First-principles data

| Crystal | Symmetry | System | Method | Remark | Result | expt. |
|---|---|---|---|---|---|---|
| tetragonal Ti5Co4Al | P4/mmm | (110) biaxial strain, ε = -1% | WC | doubtful | D(E) averaged from about 0.2 eV below to about 0.2 eV above E_F 1.011 states/eV per atom; DOS spin polarization near E_F 10.11 % | - |
| WSi | P213 | +3% uniaxial strain along [111] | DFT (r2SCAN) | - | cell parameter a 4.888 Å; mass density 12.06 g/cm^3; avg. NN distance r_NN 2.444 Å; minimum first-shell distance around Si 2.429 Å; largest Si–ligand distance in the first coordination shell 3.087 Å; strain averaged over the two transverse directions -0.732 % | - |
| C5FeO5 | C2/c | - | DD-PBE0 | - | calculated energy gap 6.87 eV | - |
| Gd2CoAl4Si2 | I4/mmm | - | MACE-MPA-0 (machine-learned potential) | - | B_0 95 GPa | - |
| C40H60N2O6 | P-1 | at 4 GPa | PET-OMAD-S+D3(BJ) (machine-learned potential) | - | minimum optical phonon frequency ω_min at the Γ point (imaginary modes negative) 60.75 1/cm | - |
| TlMnF3 | Pm-3m | +2% uniaxial strain along [001], other dimensions held | mBJ | - | maximum local spin moment 4.606 μ_B | unstrained TlMnF3 (Pm-3m): ordered moment 4.9 μB (for Mn, neutron powder diffraction) |
| tetragonal MgCu2F8 | I422 | - | PET-MAD-S 1.6 (machine-learned potential) | without LO-TO splitting | top zone-centre optical mode 647 1/cm | - |
| rhombohedral Cd4GeTe5 | R-3m | - | DFT (r2SCAN) | - | mass density 6.936 g/cm^3; avg. NN distance r_NN 3.003 Å; cell parameter a 4.283 Å; unit cell dimension c 52.45 Å; average Ge-site bond length (6 nearest neighbors) 2.990 Å | - |